Simulation summary

Task: estimate the DFT-r2SCAN result for GaInO₃ (R3̄c, No. 167).
Answer: formation energy per atom -1.85 eV per atom

Task: estimate the DFT-PBEsol result for PtPd2NiSi4 (Pm) (+3% biaxial strain in the (001) plane).
Answer: DOS near EF (about ±0.2 eV) 0.253 states/eV per atom, strain energy Es 19.84 meV/atom and average in-plane stress (tensile positive) 7.141 GPa

Measurements on NbLiO3 (R-3c) at ambient pressure find a = 5.138, c = 13.499 Å (diffraction). Measurements on NbLiO3 (trigonal, R3c) at ambient pressure find a density of 4.65 g/cm³.
Q: What does DFT-PBEsol give for paraelectric NbLiO₃ (under 4.5 GPa pressure)?
A: The lattice parameter a is 5.135 Å, the unit cell dimension c is 13.53 Å, the ρ_calc is 4.768 g/cc, the average nearest-neighbor distance is 1.934 Å, the d_min(O–first shell) is 1.924 Å and the distance from O to its farthest first-shell neighbor is 1.970 Å.

Experiment gives Ta (Im-3m) a C44 of 82.49 GPa (bcc, single crystal, 300 K, adiabatic), a Poisson's ratio of 0.35 (bcc, soft annealed), a longitudinal speed of sound of 4.1 km/s (polycrystal, 293 K), a transverse speed of sound of 2.03 km/s and a Debye temperature of 247 K (extrapolated to infinite temperature).
Task: estimate the DFT-r2SCAN result for bcc Ta.
Answer: elastic constant C44 74.28 GPa, Hill-averaged Poisson ratio 0.357, vL (polycrystal) 4.160 km/s, polycrystalline transverse sound velocity 1.962 km/s and θD from elastic constants 250.4 K

Task: estimate the DFT-r2SCAN result for Mn2Fe2Ta2O9 (P-3c1).
Answer: magnetization M 0.00 μ_B/atom

Measurements on SiC (F-43m) at ambient pressure find a volume of 10.35 Å³/atom (diffraction).
Task: estimate the DFT-r2SCAN result for 3C-SiC (F4̄3m, No. 216) (under 2 GPa pressure).
Answer: mean atomic volume 10.2 Å3/atom

Q: What does PBE+D3(BJ) give for Zn2PBr (R3m) (+3.38% shear strain between [11-20] and [1-100])?
A: The average nearest-neighbor distance is 2.353 Å, the d_min(Br–first shell) is 2.612 Å and the distance from Br to its farthest first-shell neighbor is 2.668 Å.

Q: What does PET-MAD-S 1.6 (machine-learned potential) give for Nb₂Si₃C₅ (R3m, No. 160) (under 2 GPa pressure)?
A: The mean atomic volume is 11.7 Å3/atom.